B6S (space group Pmna) by HSE06 -> calculated band gap E_g 3.90 eV
Ga2Se2SnTe (space group P3m1) by r2SCAN+rVV10 -> formation energy per atom -0.47 eV per atom
RhAs2 (rhodium diarsenide) (space group P21/c) by r2SCAN -> formation energy per atom -0.57 eV per atom
AlCaLuO4 (space group P4/nmm) by TASK -> calculated band gap E_g 5.15 eV
Mg3Ru8Sn5 (space group Pm-3m) by r2SCAN -> magnetization M 0.00 μB per atom
EuGdLuO4 (space group Cmc21) by r2SCAN -> calculated E_g (direct) 0.12 eV
KNaO4S (space group Cc) by HSE06 -> calculated E_g (direct) 6.80 eV, theoretical density 2.33 g cm⁻³
Al3Ba2CaGe3 (space group P-31m) by r2SCAN -> decomposition energy (negative if stable) 37 meV per atom
LaRh3Si2 (space group Imma) by r2SCAN -> formation energy per atom -1.12 eV per atom
AuKTe (space group P63/mmc) by r2SCAN+rVV10 -> magnetization M 0.00 μB per atom
KInS2 (space group I4/mcm) by HSEsol -> calculated E_g (direct) 3.26 eV, theoretical density 3.66 g cm⁻³, decomposition energy (negative if stable) 25 meV per atom
Fe4Hf2MnPt (space group Fd-3m) by r2SCAN -> mean atomic volume 14.8 Å³/atom
F12Fe2Mn3 (space group P2/c) by r2SCAN+U -> largest atomic magnetic moment 4.12 μB, μ_0M_s 0.28 T, energy gain of the FM state over the most stable alternative spin configuration -95 meV per magnetic atom
CdTe (cadmium(II) telluride) (space group Fddd) by PBE -> calculated E_g (direct) 0.68 eV [measured: CdTe (F-43m): band gap 1.46 eV (300 K, optical transmission cut-on)]
CaN2U (space group R-3m) by r2SCAN (remark: the magnetic order is undecided) -> largest atomic magnetic moment 1.51 μB, μ_0M_s 0.38 T, magnitude of the spin polarization at the Fermi level 81 %, energy gain of the FM state over the most stable alternative spin configuration 2 meV per magnetic atom
BeLiPS4 (space group I-4) by PBE -> mean atomic volume 19.5 Å³/atom
calcite CaCO3 (space group R-3c) by diffusion Monte Carlo on cohesion (with LDA's fixed nodes) -> diffusion Monte Carlo cohesive energy 6.00 eV per atom [measured: cohesive energy 2850 kJ/mol (standard enthalpy of atomization)]
Al2As4MgSi (space group Pmn21) by r2SCAN -> formation energy per atom -0.52 eV per atom
Au2BaO4 (space group I41/a) by r2SCAN -> mean atomic volume 15.4 Å³/atom [measured: volume 15.14 Å³/atom (diffraction)]
Br6Cs2GaSb (space group R-3) by rev-vdW-DF2 -> formation energy per atom -1.17 eV per atom
Ca4Mg12ZrAl12 (space group I-43m) by r2SCAN -> theoretical density 2.41 g cm⁻³, decomposition energy (negative if stable) 62 meV per atom, cohesive energy E_c 2.84 eV per atom, DOS at E_F 0.28 per eV per atom
Cl3PdTl (space group Pm-3m) by r2SCAN+rVV10 -> formation energy per atom -0.94 eV per atom
MnCrO3(OH) (space group Pm) by r2SCAN -> formation energy per atom -1.95 eV per atom
AgC4LiMg (space group Cm) by r2SCAN -> theoretical density 2.82 g cm⁻³, cohesive energy E_c 4.87 eV per atom
TlPdF3 (space group Pm-3m) by r2SCAN linear response -> width of the magnon spectrum calculated by linear response 356 meV, θ_CW (linear response) -985 K, linear-response magnon speed 134.8 km/s
NaLuS2 (sodium lutetium sulfide) (space group R-3m) by rev-vdW-DF2 -> theoretical density 5.07 g cm⁻³, decomposition energy (negative if stable) -167 meV per atom
CaH6MgRb2 (space group Fm-3m) by r2SCAN -> magnetization M 0.00 μB per atom
LaMg2Ni9 (space group R-3m) by r2SCAN -> formation energy per atom -0.19 eV per atom
Li5Fe2O7 (space group Cc) by r2SCAN+U -> theoretical density 2.90 g cm⁻³, decomposition energy (negative if stable) 134 meV per atom
ArCaCl2 (space group R-3m) by r2SCAN+rVV10 -> mean atomic volume 30.8 Å³/atom
GeHfTe4 (space group Pmn21) by r2SCAN+rVV10 -> magnetization M 0.00 μB per atom
I10RuY6 (space group P-1) by HSE06 -> calculated E_g (direct) 0.74 eV